We ran rigid-ion Morse (force field) on Mg4CaSrO6 in C2/m and found that its VRH shear modulus G is 52.92 GPa, its Young's modulus (Voigt–Reuss–Hill average) is 137.8 GPa, its ω_max(Γ) of the simulation cell is 657.5 cm-1, its ν (Hill average) is 0.302, its longitudinal acoustic velocity (polycrystalline average) is 7.093 km/s and its transverse sound velocity vt of the polycrystalline aggregate is 3.776 km/s. When GaZnIr2 in Fm-3m is calculated with HISS (remark: doubtful), the N(E) within ~0.4 eV of EF is 0.202 states/eV per atom. We ran TM on YLuO4(010) in Cm (t_film = 3.6 Å) (remark: doubtful: the run may have ended in a false, metastable or unconverged electronic or spin state) and found that its theoretical smallest direct gap is 2.212 eV. We ran MACE-MPA-0 (machine-learned potential) on Ba4SbBiO in I4mm and found that its E_f is -1.51 eV/atom. When ferrous fluoride in C2/m is calculated with HSE06 (remark: not the ground state), the magnetic moment per atom is 1.33 μB/atom. When FeF2 (amorphous) is measured, the saturation moment per atom is 1.3 μB (film, approximate; saturated at high field, below 21 K, magnetization). We ran HSE06 on Ti2WCo3Al3 in Amm2 and found that its theoretical band-gap energy is 0.00 eV. We ran HSE06 on Au substituting for Ag in Ba4Rh2Ag in I-42d (1 in 4) and found that its N(E) within ~0.4 eV of EF is 0.408 states/eV per atom. We ran HSE06 on Sc2Al3Si2 in C2/m and found that its N(E) within ~0.4 eV of EF is 0.253 states/eV per atom. We ran BLYP on Sn substituting for In (9-fold site) in CoAuIn3 in P3m1 (1 in 18) and found that its N(E) within ~0.4 eV of EF is 0.403 states/eV per atom. We ran r2SCAN on a (101)-cut slab of AlRh5 (thickness ≈ 11 Å, indexed as {331} in the underlying cubic cell, Co substituted for the outermost Rh) (remark: doubtful) and found that its workfunction is 4.44 eV. We ran r2SCAN+rVV10 on a neutral Se vacancy (site 1 of 5) in ZrPt3Se5Te3 in P3m1 (36-atom cell) and found that its displacement d_max of the most displaced host atom is 0.202 Å. When the (110) surface of LiGaO2 in I-42d (9.5 Å film) is calculated with WC, the theoretical smallest direct gap is 2.747 eV. When bulk LiGaO2 (Pna21) is measured, the band gap is 5.2 eV. We ran evGW@r2SCAN on Al5GaAs3Sb3 in Pm and found that its theoretical largest gap near EF is 1.427 eV and its theoretical energy separation between the highest filled and lowest empty states is 1.427 eV. We ran r2SCAN on neutral Y_i in GaCuPdY3Mg3 in P3 (relative to the pure elements, supercell of 27 atoms) and found that its E_f is 3.40 eV. We ran HSE06 on Au_Pd in In4PdSr in P2_1/m (1 in every 4 substituted) and found that its N(E) within ~0.4 eV of EF is 0.316 states/eV per atom. We ran PBEsol on In3NAsSb in Cm and found that its theoretical band-gap energy is 0.00 eV. We ran PBEsol on Li_Zn in SnZnRh4Sc2 in R-3m (1 in every 4 substituted) and found that its ΔE_sub is 0.78 eV. We ran MACE-MPA-0 (machine-learned potential) on Ru2SrBaO6 in I-42m and found that its average volume per atom is 13.0 Å³/atom. When neutral Ni_Cu (next to 8 Cu and 4 Ni) in Cu2Ni3Co2 in I4mm (calculated in a cell of 35 atoms) is calculated with r2SCAN, the N(E) within ~0.4 eV of EF is 0.826 states/eV per atom, the spin polarization near the Fermi level is -63.86 %, the total magnetization of the cell is 28.8 μ_B and the largest local spin magnetic moment μ_spin is 1.983 μ_B. We ran PBEsol on HgCu2GeSTe3 in Cm and found that its E_f is -0.14 eV/atom. When tantalum metal in Im-3m is calculated with PBEsol, the average volume per atom is 17.7 Å³/atom. Experiment gives it a volume of 18.06 Å³/atom (diffraction). We ran BEEF-vdW on BiNiZr in F-43m and found that its N(E) within ~0.4 eV of EF is 0.734 states/eV per atom. We ran PBEsol on the (010) surface of Ba2IrO3 in Immm (8.0 Å film) and found that its E_surf is 0.97 J/m2. When In_Ge (site 3 of 3) in AlPt3Y2Ge4 in P-4m2 (1 in every 16 substituted) is calculated with HSE06 (remark: doubtful), the N(E) within ~0.4 eV of EF is 0.246 states/eV per atom. When Al2In4Sr3(010) in C2/m (t_film = 9.7 Å) is calculated with HSE06, the theoretical band-gap energy is 0.00 eV. We ran r2SCAN+SOC on TaZrC2(001) in P4/nmm (t_film = 9.1 Å) and found that its N(E) within ~0.2 eV of EF is 0.264 states/eV per atom. We ran optB86b-vdW on Au_Ru in ruthenium dinitride in Pnnm (1 in every 8 substituted) and found that its N(E) within ~0.4 eV of EF is 0.390 states/eV per atom. When a neutral Ga vacancy (4-fold site) in Ba2Ga3Al4Ge in P-4m2 (40-atom cell, from the pure elements) is calculated with r2SCAN+SOC (remark: doubtful: it includes the strain energy of another functional's geometry), the E_f is 1.14 eV. When Mo4Sc4B5C in P1 is calculated with PBEsol, the E_f is -0.26 eV/atom. When Sb_Se (site 2 of 5) in Zn2Cd6Se5Te3 in P3m1 (1 in every 15 substituted) is calculated with r2SCAN, the lattice parameter a is 4.362 Å, the cell parameter along the c axis is 28.93 Å, the ⟨d⟩ from the doped site to its 4 NNs is 2.744 Å and the relative change in mean atomic volume is 0.763 %. We ran PBEsol on Zn4CuIr3(100) in I4/mmm (t_film = 4.2 Å) and found that its E_surf is 1.83 J/m2. We ran optB86b-vdW on Sb substituting for S (site 6 of 6) in HfZrTiS6 in P3m1 (1 in 24) (remark: doubtful: the moment doesn't fit the electron count, so bands are partly filled on this k-mesh) and found that its total magnetization of the cell is 0.540 μ_B and its largest local spin magnetic moment μ_spin is 0.103 μ_B.